LiScCu2Sb2 [No. 164] / HSE06 / calculated energy gap 0.00 eV
KOsO2(OH)2 [C2221] / r²SCAN / magnetic moment per atom 0.00 μB/atom
Ti3Pt [Pm-3m], (110) surface / r²SCAN / surface energy σ 2.06 J/m^2
ScTi2AlGe [I4/mmm] / PBE / cell volume per atom 17.7 Å3/atom
Li2Mn3O(BO3)2 [Cc] / r²SCAN / calculated density 3.56 g cm⁻³ / E_compound − E_competing phases 38 meV atom⁻¹
vanadium trifluoride oxide [No. 14] / HSE06 / calculated energy gap 5.40 eV
HgPb5 [No. 189] / r²SCAN / E_f 0.03 eV atom⁻¹
LuAgF4 [No. 140] / r²SCAN / magnetic moment per atom 0.00 μB/atom
NaMn2SbSe [No. 109] / r²SCAN / E_f -0.68 eV atom⁻¹
CsKSe [No. 62] / PBE / cell volume per atom 40.0 Å3/atom
Tl2Co3O8 [No. 166] / r²SCAN (remark: the magnetic order is undecided) / maximum local magnetic moment 0.23 μ_B / magnetisation μ_0M 0.08 T / Fermi-level spin polarization magnitude 100 % / lowest energy among non-FM spin configurations, referenced to FM 1 meV per magnetic atom
rutile-type iron dioxide / r²SCAN / maximum local magnetic moment 2.93 μ_B / magnetisation μ_0M 0.00 T / lowest energy among non-FM spin configurations, referenced to FM -198.4 meV per magnetic atom
KTlPb2S3 [No. 11] / a learned potential, which relaxed it where DFT didn't / equilibrium volume predicted by a machine-learned interatomic potential 28.29 Å3/atom / formation energy ΔE_f predicted by a machine-learned interatomic potential (MLIP) for its own relaxed structure -0.602 eV atom⁻¹ / ML-predicted energy above hull at the ML-relaxed geometry 38 meV atom⁻¹
RbTlBr2 [R-3m] / r²SCAN+rVV10 / calculated density 4.91 g cm⁻³ / E_compound − E_competing phases 23 meV atom⁻¹ / energy of cohesion 2.98 eV atom⁻¹
Ca2AlCl7 [No. 5] / r²SCAN / calculated density 2.10 g cm⁻³ / energy of cohesion 4.02 eV atom⁻¹
Ba4ScMo3F20 [No. 2] / r²SCAN+U / calculated density 3.85 g cm⁻³ / E_compound − E_competing phases 55 meV atom⁻¹
Mn2Ni2Cu [I4mm] / r²SCAN / magnetic moment per atom 1.81 μB/atom
Li2MnOS [No. 74] / r²SCAN / E_f -1.65 eV atom⁻¹
disodium hexabromoplatinate [No. 162] / HSE06 / calculated E_g^dir 2.29 eV
Ca3Co3Fe2O12 [No. 142] / r²SCAN+U / maximum local magnetic moment 3.67 μ_B / magnetisation μ_0M 0.15 T / lowest energy among non-FM spin configurations, referenced to FM -28 meV per magnetic atom
RbSbS2 [No. 2] / PBE / E_f -0.73 eV atom⁻¹
manganese(III) bromide [No. 12] / r²SCAN / cell volume per atom 29.4 Å3/atom
Tl4CdF6 [No. 12] / HSEsol / magnetic moment per atom 0.00 μB/atom
PtBe2 [No. 62] / r²SCAN / cell volume per atom 10.4 Å3/atom
Cr2OCl2 [No. 12] / r²SCAN+U fit to orders, Monte Carlo / antiferromagnetic ordering temperature T_N by total-energy mapping 174 K
Ca3GaAs3 [No. 62] / HSE06 / calculated E_g^dir 1.01 eV
Ca2HfO4 [No. 55] / r²SCAN / calculated density 5.84 g cm⁻³ / E_compound − E_competing phases 3 meV atom⁻¹ / energy of cohesion 6.65 eV atom⁻¹
Y3Fe2Al3O12 [No. 230] / r²SCAN+U / maximum local magnetic moment 4.06 μ_B / magnetisation μ_0M 0.00 T / lowest energy among non-FM spin configurations, referenced to FM -9 meV per magnetic atom
phosphorus(V) sulfide [No. 148] / r²SCAN+D4 / magnetic moment per atom 0.00 μB/atom
lithium tetrafluoroaurate [No. 12] / r²SCAN / cell volume per atom 13.0 Å3/atom; vs measured: LiAuF4 (C2/c): volume = 12.22 Å³/atom (diffraction)
FeZrCl6 [No. 163] / r²SCAN+U+rVV10 / E_f -1.76 eV atom⁻¹
Sm2WSiO8 [No. 119], temperature: 1200 / PET-OMat corrected by r²SCAN, by classical dynamics at 300 K / linear CTE at 300 K (MD, DFT-corrected potential) 4.3 ×10⁻⁶ K⁻¹